Ge₃SiVW [Amm2, no. 38] by PET-OMAD-S (machine-learned potential) → shear modulus (Hill average) 129.5 GPa, Young's modulus (Hill average) 310.5 GPa, Poisson's ratio (Hill average) 0.199, longitudinal speed of sound in a polycrystal 6.063 km/s, transverse speed of sound in a polycrystal 3.718 km/s, elastic Debye temperature 504.5 K
Ti4Ta4Se3S [I4mm] by DFT (LDA) (remark: doubtful: it includes the strain energy of another functional's geometry) → formation energy -0.85 eV per atom
Zr2WN3 [P-3m1] by DFT (r2SCAN) → resistivity times mean free path, ρλ (along c) 8.537 10⁻¹⁶ Ω m²
SrPbHg2O2S2 [P3m1] by r2SCAN+rVV10 → density 7.612 g/cm³, mean distance to the nearest neighbour 2.339 Å, lattice constant a 4.001 Å, lattice constant c 12.46 Å, mean distance from the Hg site to its first shell of neighbours 2.173 Å
ZrZn2Ga [Fm-3m] by HISS+SOC → volume 16.7 Å³ per atom
SSc₂Te [R3m, no. 160] by hybrid DFT (HSE06) → density of states within about 0.2 eV of the Fermi level 0.163 states/eV per atom, mean Fermi velocity 3.387 10⁵ m/s
At₃KNa₂ [P-3m1, no. 164] by TM → electron effective mass 0.22 electron masses
WCo3Al2 [P4/mmm], +1.5% biaxial strain in the (001) plane, other dimensions held by DFT (r2SCAN) (remark: without LO-TO splitting) → highest zone-center phonon 389 cm⁻¹
Ni2Sn [P4/nmm] by DFT (PBEsol) → bulk modulus 155 GPa
MgZnTl2F6 [Fm-3m] by vdW-DF3-opt1 → formation energy -2.57 eV per atom
wurtzite CdSe, +3.38% shear strain between [1-100] and [0001] by DFT (PBEsol) → energy relative to the unstrained cell 1.290 meV/atom, shear stress 0.435 GPa
ZrMo2O8 [C2/c], -0.8% uniaxial strain along [010] by DFT (r2SCAN) → volume 13.0 Å³ per atom; vs experiment: unstrained ZrMo2O8 (C2/c): volume = 13.00 Å³/atom (diffraction)
Al₂In₃Ti₃ [P-62m, no. 189] by DFT (LDA) → formation energy -0.26 eV per atom
AsCa₂Mg₂P₃Sr₂ [Cm, no. 8], +2.25% shear strain between [001] and [010] by hybrid DFT (HSE06) → mean distance to the nearest neighbour 2.758 Å, shortest distance from Sr to its first shell of neighbours 3.098 Å, longest distance from Sr to its first shell of neighbours 3.242 Å
Sc2Ru3Pt [R-3m] by DFT (PBEsol) → volume 16.1 Å³ per atom
Cd₅HgTe₆ [P3m1, no. 156] by DFT (PBEsol) (remark: doubtful: the gap is so narrow that the bands may be inverted) → hole mass (harmonic mean over directions) 0.094 m_e
Hg₃Se₄Te₂Zn₃ [Cm, no. 8] by PET-OMat-S (machine-learned potential) → volume 29.1 Å³ per atom
BaCaCuLa₂ [P4/mmm, no. 123] by mBEEF → volume 39.9 Å³ per atom
AlB3N3As [Cm], on the lattice of AlB3N3P by DFT (r2SCAN) → density of states within about 0.2 eV of the Fermi level 0.096 states/eV per atom
CuMoPt [I4mm, no. 107] by PET-OMAD-S (machine-learned potential) (remark: without LO-TO splitting) → highest zone-center phonon 247 cm⁻¹
Ca₂HgSe₄Zn [R3m, no. 160], on the lattice of Ca2HgZnS4 by hybrid DFT (HSE06) → theoretical smallest direct gap 1.736 eV
HfSeTe [P3m1, no. 156], +3.6% uniaxial strain along [11-20] by r2SCAN+D3(BJ) → mean transverse strain -0.695 %
PbGe3O8 [R-3] by DFT (r2SCAN) → highest zone-centre vibration of the computed cell 764.9 cm⁻¹
CMn₃Pt [P-4m2, no. 115] by DFT (PBEsol) → volume 11.3 Å³ per atom
ZB InP, +5.4% shear strain between [001] and [110] by DFT (PBEsol) → energy relative to the unstrained cell 10.01 meV/atom, shear stress 2.330 GPa
Ni₃Sb [P6₃/mmc, no. 194] by DFT (r2SCAN) → density of states within about 0.2 eV of the Fermi level 0.747 states/eV per atom
CdMnS₂ [Pmm2, no. 25] by hybrid DFT (HSE06) (remark: not the ground state) → lowest optical phonon at the zone centre (negative if imaginary) 40.31 cm⁻¹
AsGa₂In₂NPSb [Pm, no. 6] by PET-OMat-S (machine-learned potential) → shear modulus (Hill average) 29.42 GPa, Young's modulus (Hill average) 75.82 GPa, highest zone-centre vibration of the computed cell 454.7 cm⁻¹, energy of mixing from In2Ga2PSbAs2 and In2Ga2PSbN2 in the Pm structure 34.93 meV/atom, Poisson's ratio (Hill average) 0.289, Vickers hardness (empirical estimate) 4.443 GPa
CuIO₆Sr [P312, no. 149], +1.5% uniaxial strain along [1-100] by HISS → lowest optical phonon at the zone centre (negative if imaginary) 124.9 cm⁻¹
AgAlCo₂ [P3m1, no. 156], +2% uniaxial strain along [1-100] by hybrid DFT (HSE06) → magnetic moment 1.04 μB per atom
CoAu3 [R-3m] by DFT (PBEsol) → lowest optical phonon at the zone centre (negative if imaginary) 39.87 cm⁻¹
AlBCu₂Se₄ [I-4, no. 82], +3% uniaxial strain along [001] by PET-MAD-S 1.6 (machine-learned potential) → lowest optical phonon at the zone centre (negative if imaginary) 69.94 cm⁻¹